Calculations on MnVSe3 (P21/m) with r2SCAN+rVV10 yield a maximum site-projected spin moment of 3.796 μB. With LDA, we obtain for MoF₆ (No. 229) (under an applied pressure of 6 GPa) an atomic volume of 14 Å3/atom. Measurements on MoF6 (Pnma) at ambient pressure find a volume of 14.21 Å³/atom (diffraction). Calculations on Ba₂SrTi₃O₉ (No. 8) with PBEsol yield a lattice parameter along the a axis of 16.80 Å, a lattice constant b of 5.597 Å, a cell length c of 3.953 Å, a ρ of 5.806 g/cm³, an average nearest-neighbor distance of 2.063 Å and a lattice parameter β (conventional cell) of 90.11 °. With mBJ, we obtain for zinc-blende GaSb (F-43m) (-2.4% biaxial strain in the (001) plane, other dimensions held) a calculated minimum direct band gap of 1.115 eV. When unstrained GaSb (zinc-blende, F-43m) is measured, the band gap is 0.68 eV (direct). Calculations on Cs3RbSe2 (I-42d) with r2SCAN yield an energy relative to the ordered P-4m2 structure of -1.403 meV per atom. Calculations on SrAg₂F₈ (No. 97) with PBEsol yield a refractive index n (λ = 589 nm) of 1.926, a k at 589 nm of 0.062, a refractive index n (λ = 193 nm) of 1.161, a k at 193 nm of 0.015 and an absorption edge at α = 10 μm⁻¹ of 3.199 eV. With HSEsol, we obtain for BaTa₇O₉ (No. 123) an elastic stiffness coefficient c33 of 432.9 GPa, an elastic stiffness coefficient c44 of 127.2 GPa, a Hill-averaged Poisson ratio of 0.239, a polycrystalline longitudinal sound velocity of 6.203 km/s, a polycrystalline transverse sound velocity of 3.633 km/s and a Debye temperature (elastic) of 516.9 K. With HSE06, we obtain for Ba₂CoAuN₂ (No. 47) (lattice fixed to that of Ba₂CoCuN₂) an average DOS within approximately ±0.4 eV of the Fermi level of 0.118 states/eV per atom, a DOS spin polarization near EF of -30.70 % and a maximum site-projected spin moment of 1.778 μB. Calculations on CdTiO₃ (No. 62) with r2SCAN yield an E_form of -2.6 eV per atom. Measurements on CdTiO3 (phase not stated) find a formation enthalpy of -1231 kJ/mol (298 K). With PET-OMat-S (machine-learned potential), we obtain for Cs₂PbHfSe₄ (No. 10) (remark: without LO-TO splitting) a maximum zone-center phonon frequency (no LO-TO splitting) of 174 cm⁻¹. Calculations on CrRh (No. 166) with WC (remark: not the ground state; doubtful: it includes the strain energy of another functional's geometry) yield a structural energy difference relative to the Pmma form of 137.4 meV per atom. Calculations on YZn₂Al (No. 63) with LDA yield an average DOS within approximately ±0.2 eV of the Fermi level of 0.324 states/eV per atom. Calculations on Nb₃WCN₂ (No. 44) with PET-OMAD-S (machine-learned potential) (remark: without LO-TO splitting) yield a maximum zone-center phonon frequency (no LO-TO splitting) of 709 cm⁻¹. With r2SCAN-L, we obtain for Nb₃S₄Se₂ (No. 156) an average DOS within approximately ±0.2 eV of the Fermi level of 0.947 states/eV per atom. Calculations on C4H5I3O3 (P-1) (at 6 GPa) with HSE06+D3 yield a ρ of 4.306 g/cm³, an average nearest-neighbor distance of 1.341 Å and an average first-shell bond length around the I site of 2.130 Å. Calculations on MoCo₂Ni (No. 123) with HSE06 (remark: doubtful: it includes the strain energy of another functional's geometry) yield an E_form of 0.5 eV per atom.